Measurements on NbS2 (R3m) find a Debye temperature of 361 K (3-layer polytype, powder, calorimetric, relaxation calorimetry).
Q: What does r2SCAN+rVV10 give for 3R-niobium disulfide?
A: The bulk-to-shear modulus ratio is 1.65, the P-wave velocity V_P is 4.59 km/s, the speed of sound (transverse waves) is 2.65 km/s, the average sound velocity is 2.95 km/s, the θ_D is 325 K and the κ_min is 0.75 W/mK.

Q: What does r2SCAN+U+rVV10 give for Br₆NiRb₂Sn [Fm-3m]?
A: The absolute local spin moment on Ni including SOC is 1.55 μB.